Calculated properties

Cu2InAlOSe3 (P1); MACE-MPA-0+D3(BJ) (machine-learned potential); wavenumber of the lowest-lying optical phonon at the Brillouin zone centre (negative if imaginary): 41.70 1/cm
AgHfPO5 (C2/c); HSE06; calculated VBM–CBM gap: 4.7 eV
CsK4Cl5 (Immm); mTASK (remark: doubtful); hole effective mass (harmonic mean over directions): 1.466 m_e
Y3Ir2CuAl3 (P-62m); HSE06; calculated VBM–CBM gap: 0.0 eV
Ir4PdAuZn6 (I4/mmm), +1% uniaxial deformation along [001]; HSE06; volume per atom: 14 Å³/atom
LaRh2Pd4 (I4/mmm); MACE-MPA-0 (machine-learned potential); E_f: -0.4 eV atom⁻¹
Sb4S2Te3Se (Pm); LDA (remark: doubtful: it includes the strain energy of another functional's geometry); mixing enthalpy with respect to R-3m Sb2STe2 and R-3m Sb2SSe2: 2.700 meV atom⁻¹
Pd3Se2 (R32), at 5 GPa; r²SCAN; wavenumber of the lowest-lying optical phonon at the Brillouin zone centre (negative if imaginary): 124.2 1/cm
TiTaCu (P4/nmm), 6 GPa; r2SCAN+SOC; electronic DOS in a window of about ±0.2 eV centered on the Fermi energy: 0.889 states/eV per atom
ReRu2 (P63/mmc); PET-OMat-S (machine-learned potential); elastic constant C44: 165.6 GPa; ν_VRH: 0.268; longitudinal wave velocity of the polycrystalline aggregate: 5.921 km/s; speed of sound (shear waves, polycrystal): 3.336 km/s; θD from elastic constants: 456.3 K
SrS2 (I4/mcm); HSE06; calculated VBM–CBM gap: 2.4 eV [measured: SrS2 (C2/c): band gap = 2.47 eV (nanostructure, diffuse reflectance)]
N (C2221), at 1 GPa; rVV10 (remark: without LO-TO splitting); highest phonon wavenumber at q = 0 (without LO–TO splitting): 2320 1/cm [measured: N2 (Pa-3) at ambient pressure: highest zone-centre phonon = 2328 cm⁻¹ (Raman)]
fcc Au, +1.5% uniaxial deformation along [111], cell otherwise fixed; r2SCAN+D4; electronic DOS in a window of about ±0.2 eV centered on the Fermi energy: 0.272 states/eV per atom; mean Fermi velocity ⟨vF⟩: 14.20 10⁵ m/s; direction-averaged Drude plasma frequency: 9.142 eV; Drude plasma frequency for light polarized in the basal plane: 9.163 eV; intraband plasma frequency ωp (E ∥ c): 9.100 eV; orientationally averaged ρλ figure of merit: 8.486 10⁻¹⁶ Ω m² [measured: unstrained Au (Fm-3m): plasma energy = 9.01 eV (unscreened Drude value), plasma energy = 8.45 eV (Drude fit to optical data), plasma energy = 9.1 eV (Drude plasma energy)]
Hf4LiCu (Cmmm); PET-OMat-S (machine-learned potential); volume per atom: 19 Å³/atom
Mo2Co3Ag (P-6m2), lattice fixed to that of Mo2Co3Ni; HSE12; electronic DOS in a window of about ±0.2 eV centered on the Fermi energy: 0.451 states/eV per atom; spin polarisation near the Fermi level: -8.52 %; highest spin moment of any atom: 2.273 Bohr magnetons
SrGa2 (P6/mmm), lattice fixed to that of LaGa2; r²SCAN; basal-plane ρe-ph at 300 K: 28.66 uOhm cm; e-ph resistivity at 300 K (I ∥ c): 52.05 uOhm cm; electron-phonon coupling constant λ: 0.412; electronic mean free path at T = 300 K: 6.423 nm
KRbNa2ZrS3Se (Cm); vdW-DF3-opt1 (remark: doubtful: the cells may differ in a second way, such as a distortion that only some of them made, so their differences needn't come from the stated change); calculated VBM–CBM gap: 2.9 eV
Sc2InGaN4 (C2/m); r²SCAN; volume per atom: 11 Å³/atom
VMoSe2Te2 (P-6m2); rVV10+SOC; electronic DOS in a window of about ±0.2 eV centered on the Fermi energy: 0.278 states/eV per atom; highest spin moment of any atom: 0.891 Bohr magnetons; largest single-atom μ_orb (magnitude): 0.002 Bohr magnetons
Y4Ge2N (I4/mmm); GGA-PBEsol; volume per atom: 22 Å³/atom
ZrGeO4 (Cmmm), +3% (001) biaxial strain; rigid-ion Morse (force field); volume per atom: 12 Å³/atom [measured: unstrained ZrGeO4 (I41/a): volume = 10.41 Å³/atom (diffraction)]
Ga3AlN2Sb2 (Cmm2); PET-OMat-S (machine-learned potential); E_f: 0.0 eV atom⁻¹
Y2C electride (R-3m); GGA-PBEsol; volume per atom: 22 Å³/atom [measured: volume = 22.71 Å³/atom (diffraction)]
CsVBr6 (C2/m); DD-r2SCANH; calculated smallest valence-to-conduction band gap at the same k-point: 1.468 eV
CdZn2S2Se (R3m); GGA-PBEsol; E_f: -0.7 eV atom⁻¹
Sc2AsSe (P63/mmc), on the lattice of Sc2AsTe; HISS; calculated VBM–CBM gap: 0.0 eV
MgPt2Ga (P4/mmm); GGA-PBEsol (remark: without LO-TO splitting); highest phonon wavenumber at q = 0 (without LO–TO splitting): 304 1/cm
RbY2InS4 (P-6m2), -1% biaxial strain in the (11-20) plane; r²SCAN; static relative permittivity: 17
NbS2 (R-3m), 1.5 GPa; BEEF-vdW; wavenumber of the lowest-lying optical phonon at the Brillouin zone centre (negative if imaginary): 212.4 1/cm
Ca6Ge2O (Fm-3m); SG4; volume per atom: 24 Å³/atom
CaMg5P4 (P-3m1); HSE06; E_f: -0.9 eV atom⁻¹
Sc2GaAl3N6 (P3m1); LDA (remark: doubtful: it includes the strain energy of another functional's geometry); E_f: -1.6 eV atom⁻¹